Calculated properties

Calculations on trigonal Ga3AlAs4 (P3m1) (+1.2% axial strain in the [0001] direction) with r²SCAN yield a unit-cell parameter a of 3.990 Å, a unit cell dimension c of 13.33 Å, a ρ of 4.841 g/cm³, an average nearest-neighbour interatomic distance of 2.455 Å, a shortest bond length from Al to its first coordination sphere of 2.452 Å and a longest Al–neighbour distance in the first coordination sphere of 2.486 Å.
Experiment gives WO3 (P4/ncc) a = 5.288, c = 7.863 Å (diffraction). Experiment gives WO3 (P21/c) a density of 7.27 g/cm³. With GGA-PBEsol, we obtain for tetragonal tungsten trioxide (P4/ncc) a unit-cell parameter a of 5.272 Å, a unit cell dimension c of 7.833 Å, a ρ of 7.074 g/cm³, an average nearest-neighbour interatomic distance of 1.837 Å and a shortest W–X distance (X any atom) of 1.772 Å.
Calculations on hexagonal ScNbN2I2 (P-6m2) with PBE+D3(BJ) yield a unit-cell parameter a of 3.546 Å, a unit cell dimension c of 10.68 Å, a ρ of 5.992 g/cm³, an average nearest-neighbour interatomic distance of 2.278 Å, a shortest bond length from I to its first coordination sphere of 2.850 Å and a longest I–neighbour distance in the first coordination sphere of 2.850 Å.
With PBE+D3(BJ), we obtain for trigonal ZrSn4S8Se2 (P3m1) (ε_biax = +1.5% in the (0001) plane) a unit-cell parameter a of 3.750 Å, a unit cell dimension c of 28.80 Å, a ρ of 4.642 g/cm³, an average nearest-neighbour interatomic distance of 2.614 Å, a shortest bond length from Se to its first coordination sphere of 2.701 Å and a longest Se–neighbour distance in the first coordination sphere of 2.702 Å.
Calculations on hexagonal ErCo6Sn4Ge2 (P6/mmm) with GGA-PBE yield a unit-cell parameter a of 5.250 Å and a unit cell dimension c of 8.382 Å.
Measurements on AuSn4 (Ccce) find a = 6.547, b = 11.757, c = 6.496 Å (X-ray diffraction, on the paper's own axes). Measurements on unstrained AuSn4 (Aea2) find a density of 8.931 g/cm³ (297.8 K, specific gravity of alloy at this composition). With GGA-PBEsol, we obtain for eta-AuSn4 (Ccce) (ε_biax = -2.25% in the (001) plane) a unit-cell parameter a of 6.401 Å, a lattice constant b of 11.47 Å, a unit cell dimension c of 6.582 Å, a ρ of 9.234 g/cm³, an average nearest-neighbour interatomic distance of 2.845 Å and a shortest bond length from Sn to its first coordination sphere of 2.845 Å.
Experiment gives CuO (C2/c) a density of 6.45 g/cm³ (298 K). Calculations on CuO (P4/nmm) with rVV10 yield a unit-cell parameter a of 3.871 Å, a unit cell dimension c of 3.233 Å, a ρ of 5.454 g/cm³ and an average nearest-neighbour interatomic distance of 1.963 Å.
With PBE+D3(BJ), we obtain for TiPtTe4 (P2/m) a unit-cell parameter a of 5.821 Å, a lattice constant b of 3.918 Å, a unit cell dimension c of 6.697 Å, a ρ of 8.191 g/cm³, an average nearest-neighbour interatomic distance of 2.723 Å and a β (conventional cell) of 90.58 °.